First-principles data

trigonal Sc2PdNi3Al2 (P3m1) was studied in DFT-PBEsol, where its formation energy per atom equals -0.7 eV/atom.
tetragonal CaCoPdGe2 (I-4m2) was studied in DFT-r2SCAN, where its elastic modulus C13 equals 71.68 GPa, its elastic modulus C33 equals 157.0 GPa, its elastic modulus C44 equals 48.85 GPa, its maximum local spin moment equals 1.274 μB, its Voigt-Reuss-Hill Poisson ratio ν_VRH equals 0.284 and its aggregate compressional wave velocity VP equals 4.878 km s⁻¹.
rhombohedral calcium stannate (R-3) (-3% equibiaxial strain in (0001)) was studied in DFT-HSE06, where its theoretical VBM–CBM gap equals 5.2 eV. Experiment gives unstrained CaSnO3 (R-3) a band gap of 4.4 eV (powder, optical absorption).
Within DFT-PBE, orthorhombic V8MnAu2Al (Pmmm) is found to have a lattice constant a of 4.825 Å, a b of 4.827 Å and a cell parameter along the c axis of 14.61 Å.
tetragonal CeRu2Sb2 (I4/mmm) was studied in DFT (LDA), where its magnetic moment per atom equals 0.1 μB/atom.
Ca3IrO6 (Fm-3m) was studied in DFT-PBEsol, where its magnetic moment per atom equals 0.1 μB/atom.
Within DFT-PBEsol, tetragonal Ba2ZnF6 (I4/mmm) is found to have a strong-absorption onset (α = 10 μm⁻¹) of 6.223 eV, an optical reflectance for 589 nm light of 6.392 %, a n(589 nm) of 1.677, an optical constant k at λ = 589 nm of 0.000, a n(193 nm) of 1.951 and an optical constant k at λ = 193 nm of 0.195.
rhombohedral Na2AgTlF6 (R3) (pressurized to 2.5 GPa) was studied in DFT-PBEsol, where its cell volume per atom equals 14 A^3/atom.
Within DFT-HSE06, trigonal In2NiAu3Sn3 (P3m1) is found to have a theoretical VBM–CBM gap of 0.0 eV.
Within DFT (LDA), monoclinic C8H18N2S4 (C2/m) is found to have an electron band mass of 1.58 m_e.
Within PET-OMat-S (machine-learned potential), cubic Cu4Al (P2_13) (+3% equibiaxial strain in (001)) is found to have a cell volume per atom of 13 A^3/atom.
Within PET-OMAD-S (machine-learned potential), orthorhombic Ta6V2Pt (Immm) is found to have a cell volume per atom of 16 A^3/atom.
Within HSE06@PBE, orthorhombic ZnSnO2 (Pmmn) (remark: doubtful: the k-points may have missed a band edge, or a crossing of bands) is found to have a theoretical VBM–CBM gap of 1.7 eV.
Within DFT-HSE06, cubic WPd3 (Pm-3m) (remark: doubtful: it includes the strain energy of another functional's geometry) is found to have a formation energy per atom of 0.2 eV/atom.
carbon tetrafluoride phase II was studied in r2SCAN0, where its theoretical lowest direct band-gap energy E_dir equals 13.25 eV.
Within DFT-PBEsol, hexagonal gadolinium oxide (+0.5% equibiaxial strain in (10-10)) is found to have a cell parameter along the c axis of 5.863 Å, a volumetric mass density of 8.642 g/cm³, an average nearest-neighbor distance ⟨dNN⟩ of 2.295 Å, a shortest O–X distance (X in the first shell) of 2.229 Å, a maximum first-shell bond length around oxygen of 2.599 Å and a perpendicular strain ε⊥ along the (10-10) normal of -0.593 %. Measurements on unstrained Gd2O3 (Ia-3) find a density of 7.41 g/cm³ (288 to 298 K).